First-principles data

Rb2Fe2ZnO4 [C2/c] | DFT (r2SCAN) | maximum site-projected spin moment: 3.480 μB
HfTiO4 [P21/m], +1.2% uniaxial strain along [010] | DFT (PBEsol) | average volume per atom: 10.6 Å³ per atom
In2PAs [P-4m2] | GFN1-xTB (tight binding) | average volume per atom: 27.3 Å³ per atom
Ga7N2P3As2 [Imm2, no. 44] | PET-OMat-S (machine-learned potential) | Hill-averaged shear modulus G_H: 52.29 GPa | VRH-averaged elastic modulus E: 129.8 GPa | Voigt-Reuss-Hill Poisson ratio ν_VRH: 0.241 | empirically predicted hardness H_V: 7.896 GPa | longitudinal wave speed c_L in a polycrystal: 5.638 km s⁻¹ | v_t (polycrystal): 3.292 km s⁻¹
ordered Hf0.75Ti0.25O2 [P-4m2, no. 115] | DFT (PBEsol) | theoretical density: 9.306 g/cm3 | ⟨d_NN⟩: 2.018 Å | lattice parameter a: 3.517 Å | c: 10.26 Å | Ti-site bond length averaged over the 4 nearest neighbours: 1.980 Å
Tl3Ga3Se5Te [Cm, no. 8] | r²SCAN+rVV10 | average volume per atom: 28.5 Å³ per atom
molybdenum rhenium sulfide (MoReS4) [R3m, no. 160], pressurized to 1.5 GPa | DFT (PBE) | near-Fermi-level density of states (DOS, window half-width ≈ 0.2 eV): 0.600 states/eV per atom
MgHgZnTe3 [Cm] | HSE06@PBE | calculated bandgap: 1.57 eV
GaAl3As4 [Cm] | revPBE+D3(BJ) | reciprocal of the direction-averaged inverse hole effective mass: 0.242 m0
intermetallic Li2PdAl [F-43m, no. 216] | PET-MAD-S 1.6 (machine-learned potential) | frequency of the lowest Γ-point optical mode (negative values denote imaginary frequencies): 197.2 1/cm
orthorhombic tridymite (SiO2) [C2221, no. 20] | PBE+D2 | calculated E_g^dir: 5.524 eV; vs experimental value: SiO2 (P42/mnm): optical gap = 8.75 eV (single crystal, 290 K, optical absorption threshold)
ordered In0.5Ga0.5Se, 2D slab, in-plane ε_xx = ε_yy = +1.5% | optB86b-vdW | calculated E_g^dir: 1.393 eV
cobalt nickel silicide (CoNi3Si8) [Pmmm, no. 47], biaxially strained by +2% in the (001) plane | DFT (PBE) | lattice parameter a: 3.906 Å | unit-cell parameter b: 5.508 Å | c: 7.547 Å | theoretical density: 4.700 g/cm3 | ⟨d_NN⟩: 2.340 Å | shortest Co–neighbor distance in the first coordination shell: 2.321 Å
indium scandium oxide (InSc3O6) [R3, no. 146] | SevenNet-l3i5+D3(BJ) (machine-learned potential) | elastic tensor component C44: 74.81 GPa | Voigt-Reuss-Hill Poisson ratio ν_VRH: 0.319 | longitudinal wave speed c_L in a polycrystal: 7.498 km s⁻¹ | v_t (polycrystal): 3.867 km s⁻¹ | Debye characteristic temperature from elastic data: 562.0 K
niobium telluride (NbTe2), 2D slab | DFT (r2SCAN) (remark: doubtful: it includes the strain energy of another functional's geometry) | ΔE_f: -0.49 eV atom⁻¹
2H-SiC, biaxially strained by +1.6% in the (10-10) plane | revTPSS | electron band mass: 0.35 m0; vs experimental value: unstrained SiC (α, P63mc): electron mass = 0.6 m_e (averaged effective mass)
TiS2, sheet | hybrid DFT (HSE06) | calculated bandgap: 0.52 eV
TiPtS2Se2 [P-3m1, no. 164], biaxially strained by +2% in the (0001) plane | rev-vdW-DF2 | average volume per atom: 20.7 Å³ per atom
Ti2N2O [Cmc21, no. 36], biaxially strained by +0.75% in the (010) plane | AM05 (remark: doubtful: the k-points may have missed a band edge, or a crossing of bands) | electron band mass: 0.95 m0
PtNiAl2 [P21] | DFT (PBEsol) | lattice parameter a: 4.727 Å | unit-cell parameter b: 4.761 Å | c: 4.731 Å | theoretical density: 9.599 g/cm3 | ⟨d_NN⟩: 2.457 Å | ∠(a, c) of the conventional cell: 90.44 degrees
intermetallic Ru3Ir [Imm2, no. 44], biaxially strained by -1.6% in the (100) plane | CHGNet 0.3.0 (machine-learned potential) | average volume per atom: 13.9 Å³ per atom
Ca2BiNbO6 [P4/mmm], on the lattice of Sr2BiNbO6 | DFT (PBEsol) | near-Fermi-level density of states (DOS, window half-width ≈ 0.2 eV): 0.144 states/eV per atom
MoSSe [P-6m2, no. 187] | HSE03 | calculated bandgap: 0.98 eV; vs experimental value: MoSSe (P3m1): optical gap = 1.68 eV (film, 1 layer, photoluminescence)
GeSiN2O [P21, no. 4] | DFT (PBEsol) | lattice parameter a: 5.389 Å | unit-cell parameter b: 5.000 Å | c: 5.403 Å | theoretical density: 3.698 g/cm3 | ⟨d_NN⟩: 1.707 Å | ∠(a, c) of the conventional cell: 116.8 degrees